Crystal; Symmetry; Case; measured; Method; Remark; Electron affinity [eV]
Hf2N2O (101) surface; I4/mmm; t_film = 3.7 Å; -; DFT (r2SCAN); -; 2.0
3R-MoS2; R3m; sheet, 4 layers; MoS2 (P63/mmc): electron affinity 4 eV; PBE+D3(BJ); doubtful; 4.2
hexagonal diamond Sn; P63/mmc; (0001) surface, 15.1 Å film, hydrogen-capped; -; DFT-PBEsol; -; 4.4
Sn4S7Se; Cm; sheet, 1 layer thick; -; PBE+D3; doubtful; 5.5
In2NAs (11-20) surface; P3m1; t_film = 5.8 Å; -; AM05; -; 4.4
ilmenite CdSnO3 (0001) surface; -; t_film = 20.0 Å; -; DFT-PBEsol; -; 5.1
WSSe; P-3m1; sheet, 1 layer thick; -; r2SCAN+rVV10; doubtful; 3.3
GaGeTe; -; sheet; -; MS2; -; 4.2
CdCl2-type CdBr2; -; sheet, 1 layer thick; -; PBE+D3(BJ); -; 3.9
InGaAl2P4 (010) surface; Cm; t_film = 9.8 Å; -; vdW-DF-cx; -; 4.4
Pb3SeTe2 (110) surface; I4/mmm; t_film = 12.7 Å; -; LAK; -; 3.2
BaCa2F6; P-3m1; (10-10) surface, 7.0 Å film; -; DFT-PBEsol; -; 1.4
MnZnF2Cl2; Cmmm; (100) surface, 6.8 Å film; -; DFT-PBEsol; -; 5.0
LiNbS3 (11-20) surface; R-3; t_film = 6.1 Å; -; DFT (LDA); -; 5.7
YScInN3 (11-20) surface; P3m1; t_film = 8.4 Å; -; DFT-PBE; -; 2.8
CdZnO2 (11-20) surface; R3m; t_film = 5.1 Å; -; DFT-PBE; -; 4.6
Nb2MoWSe8; -; sheet; -; hybrid DFT (HSE06); -; 5.4
In3Ga2AlP6 (100) surface; C2; t_film = 12.0 Å; -; HSE06@PBE; -; 3.9
rock-salt NaI (110) surface; -; t_film = 9.1 Å; NaI (Fm-3m): electron affinity 1.5 eV; DFT-PBEsol; -; 2.4
rock-salt NaBr; Fm-3m; (110) surface, 10.5 Å film; NaBr (Fm-3m): electron affinity 0.4 eV (experimental parameter quoted from the review by Poole et al.); DFT-PBEsol; -; 2.3
AlIn5As6 (010) surface; Cm; t_film = 12.7 Å; -; DFT-PBE; -; 4.1
W3S4Se2; Cm; sheet, 2L; -; optB88-vdW; doubtful; 3.6
SnSi3H; -; sheet, outermost H replaced by Cl; -; HSE03; -; 4.9
SiO2 (110) surface; C2221; t_film = 13.2 Å; SiO2 (amorphous): electron affinity 0.9 eV (298 K); DFT (r2SCAN); -; 4.2
chalcopyrite MgSiN2 (110) surface; -; t_film = 4.9 Å; -; rev-vdW-DF2; -; 3.3
In3P2As (11-20) surface; P3m1; t_film = 8.4 Å; -; HSE06@PBE; -; 3.8
Zn2PBr; R3m; sheet, 2 layers; -; PBE+D3(BJ); doubtful; 4.0
HfOS (001) surface; P213; t_film = 8.4 Å; -; DFT-PBE; -; 2.9
Bi4SSeTe4; C2/m; sheet, 1 layer thick; -; PBE+D3(BJ); -; 4.4
GaBN2 (11-20) surface; P3m1; t_film = 5.7 Å; -; DFT (r2SCAN); -; 3.1
anatase-type ZrO2 (001) surface; -; t_film = 10.8 Å; ZrO2 (phase not stated): electron affinity 2.5 eV; DFT-PBEsol; -; 2.9
GaAlSb2 (11-20) surface; P3m1; t_film = 6.6 Å; -; DFT-PBE; -; 4.5